Compound; Space group; Method; Remark; Result; expt.
Mn3Zr2; Fdd2; DFT-r2SCAN; -; "ħω_p 2.02 eV; v_F,rms 1.87 ×10⁵ m/s; electrical resistivity times electron MFP 24.3 ×10⁻¹⁶ Ω m²; minimum plasma energy ħω_p 1.77 eV; Drude plasma energy (maximum over directions) 2.28 eV; ρ × λ (best axis) 19.5 ×10⁻¹⁶ Ω m²"; -
Tl3At2Br; Immm; r²SCAN+rVV10; -; "shortest Tl–Br bond length 3.29 Å; shortest Tl–At bond length 3.48 Å"; -
Sr2GeSe4; P21; r²SCAN+rVV10; -; V/N 28.4 Å³/atom; Sr2GeSe4 (Ama2): volume 28.70 Å³/atom (diffraction)
AcBiNa2F8; Pmmm; DFT-r2SCAN; -; heat of formation -3.36 eV per atom; -
RuTiScO6; P-31c; DFT-r2SCAN; -; "shortest Ru–O bond length 1.95 Å; shortest Ti–O bond length 1.95 Å; shortest Sc–O bond length 2.13 Å"; -
CuCaSi; P-6m2; DFT-r2SCAN; -; DOS at the Fermi level 0.46 per eV per atom; -
Cu2Mg2Ca3Sb4; P-3m1; r²SCAN+rVV10 shifted to the HSE06 gap; -; "index of refraction at 589 nm for light polarized perpendicular to the c-axis 4.26; refractive index n_c at 589 nm 3.92"; -
Sr4Ni3C5; C2/m; DFT-r2SCAN; metallic, and in good metals electrons carry most of the heat; "bulk-to-shear modulus ratio 2.51; longitudinal sound velocity 4.97 km s⁻¹; S-wave velocity V_S 2.54 km s⁻¹; average sound speed v_avg 2.84 km s⁻¹; Debye temperature 325 K; lower limit of lattice thermal conductivity 0.82 W m⁻¹ K⁻¹"; -
Fe2MnTlCl8; P1; r²SCAN+U+rVV10; -; "hole effective mass along a direction 3° from [1−10] 4.6 m_e; hole effective mass at 15 degrees from the crystallographic c direction 50 m_e"; -
CoNiLiF6; P42nm; r²SCAN+U; -; m_e* in the ab plane 24 m_e; -
CoLi7N4; P42/nmc; r²SCAN with spin–orbit coupling; -; "valence-band spin splitting 0.00 meV; linear spin-splitting coefficient for holes 0.00 eV Å; conduction-band spin splitting 0.00 meV; CB spin-splitting coefficient α 0.00 eV Å"; -
Tl2VBr2Cl4; Immm; DFT-HSE06; -; calculated bandgap 1.62 eV; -
Li2PaZrS4; P2/m; DFT-r2SCAN; -; "absolute value of the spin moment μ_S at the Pa site (SOC included) 0.93 μB; absolute value of the spin moment μ_S at the Zr site (SOC included) 0.38 μB"; -
Al3Rh2Y2; C2/m; DFT-r2SCAN; -; "interband imaginary permittivity ε″ at 0.5 eV 56; interband imaginary permittivity ε″ at 0.75 eV 50; interband imaginary permittivity ε″ at 1 eV 37; interband imaginary permittivity ε″ at 1.25 eV 25; interband imaginary permittivity ε″ at 1.5 eV 18; interband imaginary permittivity ε″ at 2 eV 13"; -
Ir3NiLa2P4; P-4m2; DFT-r2SCAN; -; Ni magnetic moment 0.63 μB; -
CuNiPtO4; Imma; r²SCAN+U; -; "Cu 3d orbital occupancy per atom 9.3; band center ε_3d − E_VBM of occupied Cu states -3.93 eV; Ni 3d orbital occupancy per atom 8.2; band center ε_3d − E_VBM of occupied Ni states -3.24 eV; Pt 5d orbital occupancy per atom 7.6; band center ε_5d − E_VBM of occupied Pt states -4.25 eV"; -
Cu5Ir; C2/m; DFT-r2SCAN; -; "rigidity modulus 61.2 GPa; modulus of elasticity 166 GPa; ν 0.35; density ρ 11.7 g/cm³; bulk modulus B 188 GPa; universal anisotropy index A^U 2.2"; -
Ga2Ni3Ba; C2/m; DFT-r2SCAN; -; "ε′(633 nm) -4.5; optical dielectric constant (imaginary part, 633 nm) 14"; -
FeTeSe; Pmn21; DFT-r2SCAN; -; "average Bader volume of Fe 12.4 Å^3; average Bader volume of Te 29.1 Å^3; average Bader volume of Se 25.6 Å^3"; -
EuTiO3; I4/mcm; DFT-r2SCAN; -; DOS at the Fermi level 0.26 per eV per atom; -
Au2Ag; Immm; DFT-r2SCAN; -; "absorption cross section per unit volume of a small sphere in water from 400 to 700 nm 36 μm²/μm³; absorption cross section per unit volume of a small sphere in water from 700 to 1350 nm 0.96 μm²/μm³"; -
MgPtGa5; P4/mmm; DFT-r2SCAN; -; "CIELAB lightness L* 88; CIELAB red-green coordinate a* 3; color parameter b* -2; CIELAB chroma C* 3"; -
Cs2GeF6; Fm-3m; DFT-r2SCAN; -; "Cs 5p orbital occupancy per atom 6.0; band center ε_5p − E_VBM of occupied Cs states -3.82 eV; Ge 4s orbital occupancy per atom 0.5; band center ε_4s − E_VBM of occupied Ge states -5.92 eV; Ge 4p orbital occupancy per atom 0.7; band center ε_4p − E_VBM of occupied Ge states -3.23 eV"; -
BaRhSn4; Cmcm; DFT-r2SCAN; -; "ħω_p 4.24 eV; v_F,rms 6.72 ×10⁵ m/s; electrical resistivity times electron MFP 19.5 ×10⁻¹⁶ Ω m²; minimum plasma energy ħω_p 3.85 eV; Drude plasma energy (maximum over directions) 4.50 eV; ρ × λ (best axis) 17.0 ×10⁻¹⁶ Ω m²"; -
C11H19ClN2Pd; P-1; r²SCAN+rVV10; -; E(VB) − E(VB−1) 0.01 eV; -
NpBa4S6; R-3c; r²SCAN+rVV10; -; "rigidity modulus 25.1 GPa; modulus of elasticity 63.8 GPa; ν 0.27; density ρ 5.00 g/cm³; bulk modulus B 46.2 GPa; universal anisotropy index A^U 0.25"; -
Hf4Mn3Co; P2/m; DFT-r2SCAN; -; largest local spin moment inside an integration sphere 3.41 μB; -
CrScBi2O6; P21/c; r²SCAN+U; -; total magnetic moment per atom 0.00 μB per atom; -
IrMn3Hf2; R-3m; DFT-r2SCAN; -; absolute value of the spin moment μ_S at the Mn site (SOC included) 3.09 μB; -
AlAg6; R-3; DFT-r2SCAN; -; "Ag 4d orbital occupancy per atom 9.8; E_F-referenced center of mass of the occupied Ag 4d partial DOS -5.00 eV; Al 3p orbital occupancy per atom 2.7; E_F-referenced center of mass of the occupied Al 3p partial DOS -3.33 eV"; -
ordered Mg0.5Zn0.5Se; Pmn21; r²SCAN+rVV10; -; "stiffness matrix element C44 19.0 GPa; stiffness matrix element C55 19.1 GPa; stiffness matrix element C66 19.5 GPa"; -
In7Zr3; C2/m; DFT-r2SCAN; -; ρλ figure of merit along the worst transport axis 24.7 ×10⁻¹⁶ Ω m²; -